Calculated properties

With GW (G0W0@PBE), we obtain for hexagonal WMoSe4 in P-6m2 (+2.25% biaxial strain parallel to (0001), zero out-of-plane strain) a theoretical band gap Eg of 1.16 eV. In the lab, Mo0.5W0.5Se2 (monolayer, P63/mmc) shows an optical gap of 1.65 eV (monolayer, 12 K, photoluminescence).

Calculations on alpha′-CoFe with GGA-PBEsol yield a density of 8.685 g/cc, an average distance from each atom to its closest neighbor of 2.425 Å, an a-axis length of 2.800 Å and an average of the 12 shortest interatomic distances from the Co site of 2.550 Å. In experiments on CoFe (Pm-3m), the density is 8.2 g/cm³ (wairauite) and a = 2.86 Å (wairauite).

Calculations on BaNi2P2O8 in R-3 with GGA-PBEsol yield an a-axis length of 4.768 Å, a cell parameter along the c axis of 23.24 Å, a density of 4.842 g/cc, an average distance from each atom to its closest neighbor of 1.724 Å, a minimum first-shell coordination distance d_min of O of 1.525 Å and a distance from oxygen to the furthest atom in its first coordination sphere of 1.567 Å. Experimentally, it has a = 4.81, c = 23.22 Å (4.2 K).

Calculations on hexagonal LaBr3 in P63/m (-1.2% biaxial strain in the (0001) plane) with HSE06 hybrid DFT yield a theoretical band gap Eg of 4.63 eV. Experimentally, unstrained LaBr3 (P63/m) has a band gap of 5.3 eV.

With GGA-PBEsol, we obtain for fcc Ti a volume per atom of 16.7 Å^3/atom. When Ti (P63/mmc) is measured, the volume is 17.66 Å³/atom (diffraction).

With GGA-PBE, we obtain for hexagonal Zr5Ni3B in P6_3/mcm an a-axis length of 7.975 Å and a cell parameter along the c axis of 5.487 Å.

With MACE-MPA-0+D3(BJ) (machine-learned potential), we obtain for YAP (YAlO3) a total energy with respect to the Pm-3m structure of -116.5 meV/atom.

With r2SCAN meta-GGA, we obtain for hexagonal Li6CSe in P-6m2 a D(E) averaged from about 0.2 eV below to about 0.2 eV above EF of 0.083 states/eV per atom.

With SevenNet-l3i5+D3(BJ) (machine-learned potential), we obtain for trigonal Na3LiS4 in P-3m1 a lowest zone-centre optic mode frequency (negative when imaginary) of 57.42 1/cm.

With GGA-PBE, we obtain for tetragonal PbTiO3 in P4mm (remark: without LO-TO splitting) a highest Γ-point phonon frequency of 750 1/cm. Experimentally, it has a highest zone-centre phonon of 626.8 cm⁻¹ (tetragonal perovskite, ceramic, 300 K, unpolarised Raman).

With PET-OMat-S (machine-learned potential), we obtain for orthorhombic HfVSe4 in Cmmm (+1% uniaxial strain parallel to [100]) a strain energy per atom of 0.839 meV/atom and a longitudinal stress in uniaxial tension (+) or compression (−) of 1.123 GPa.

Calculations on monoclinic Sc2GeTiO7 in Cm with GGA-PBE (remark: doubtful) yield an electron effective mass m* of 2.22 m_0.